Simulation summary

fcc Ir(1 1 0) surface in #225, 16.3 Å thick / PBEsol / theoretical electronic band gap 0.00 eV; vs expt.: bulk Ir (Fm-3m): band gap 0 eV (a metal, no gap)
O1-CoO2 in P-3m1, sheet, 3 layers / PBE+D3(BJ) / theoretical electronic band gap 0.00 eV
Pb3SSeTe(11-20) surface in #156, 8.7 Å thick / HSE06@PBE / theoretical electronic band gap 1.62 eV
ordered CdS0.5Se0.5(11-20) surface in #156, 4.2 Å thick / HSE06@PBE / theoretical electronic band gap 3.11 eV
GaInS3(11-20) surface in #161, 6.4 Å thick / PBE / theoretical electronic band gap 1.15 eV; vs expt.: bulk GaInS3 (P61): band gap 2.73 eV (imaging spectroscopic ellipsometry)
LiAgCl2(10-10) surface in #166, 8.6 Å thick / revTPSS / theoretical electronic band gap 2.05 eV
ordered W0.5Mo0.5Te2 in #59, isolated sheet, 2 ML / rev-vdW-DF2 / theoretical electronic band gap 0.99 eV
ordered MgSi0.75Ge0.25N2 in #1 / PBEsol / theoretical electronic band gap 3.47 eV